According to DFT (PBE), Si3Ge2Sn (P3m1) has a density of states within about 0.2 eV of the Fermi level of 0.072 states/eV per atom. According to DFT (PBE), Lu2HfSiO7 (Cm) has a volume of 14.4 Å³/atom. According to r2SCAN meta-GGA, Cu2Co3 (P-3m1) has a density of states within about 0.2 eV of the Fermi level of 0.548 states/eV per atom, a spin polarisation near the Fermi level of -49.56 % and a largest spin moment on one atom of 1.785 μB. At the DFT (PBE) level, Co2TmAs2 (P4/nmm) shows a volume of 15.5 Å³/atom. According to DFT-LDA, NaK5Te3 (P-62m) has a mean electron mass of 0.21 m_e. At the DFT-LDA level, ordered InSbS1.5Te1.5 (Cm) shows a volume of 26.4 Å³/atom. According to r2SCAN meta-GGA, ordered Mg0.25Zn0.75O (Amm2) has a hole mass (harmonic mean over directions) of 0.739 m_e. At the AM05 level, Pd2ThSi2 (I4/mmm) (+2.4% biaxial strain in the (001) plane, other dimensions held) shows a density of states within about 0.2 eV of the Fermi level of 0.448 states/eV per atom, an energy relative to the unstrained cell of 20.02 meV/atom and a mean in-plane stress, positive in tension of 7.225 GPa. At the DFT (PBEsol) level, ordered Mg0.25Hg0.25Zn0.5 (Fm-3m) (on the lattice of MgAuZn2) shows a mean distance to the nearest neighbour of 2.720 Å and a mean distance from the Hg site to its 8 nearest neighbours of 2.720 Å. According to PET-OMat-S (machine-learned potential), Hg2ZnTe3 (C2) (remark: without LO-TO splitting) has a top optical phonon of 182 cm-1. At the HSE06@PBE level, a two-dimensional (2D) nanosheet of aluminum nitride shows an ionization energy of 6.23 eV. In experiments on unstrained PbS (Fm-3m), the volume is 26.15 Å³/atom (diffraction). According to PET-OMat-S (machine-learned potential), rock-salt lead(II) sulfide (-0.75% uniaxial strain along [001]) has a volume of 26.9 Å³/atom. At the DFT (PBEsol) level, WAlCP (P3m1) shows a density of states within about 0.2 eV of the Fermi level of 0.535 states/eV per atom, a mean Fermi velocity of 5.829 10⁵ m/s, a Drude plasma energy (mean over directions) of 6.015 eV, a Drude plasma energy (in the basal plane) of 4.714 eV, a Drude plasma energy (along c) of 8.008 eV and a resistivity times mean free path, ρλ (mean over directions) of 8.989 10⁻¹⁶ Ω m². At the PET-MAD-S 1.6 (machine-learned potential) level, ordered Al0.8Ga0.2N (R3m) (+1.6% biaxial strain in the (0001) plane) shows a volume of 10.9 Å³/atom. At the MACE-MPA-0+D3(BJ) (machine-learned potential) level, ordered Mg0.6Zn0.4O (I4/mmm) shows an energy of formation of -2.38 eV/atom. According to DFT-LDA, Ga2PBr (P-6m2) has a hole mass (harmonic mean over directions) of 0.815 m_e.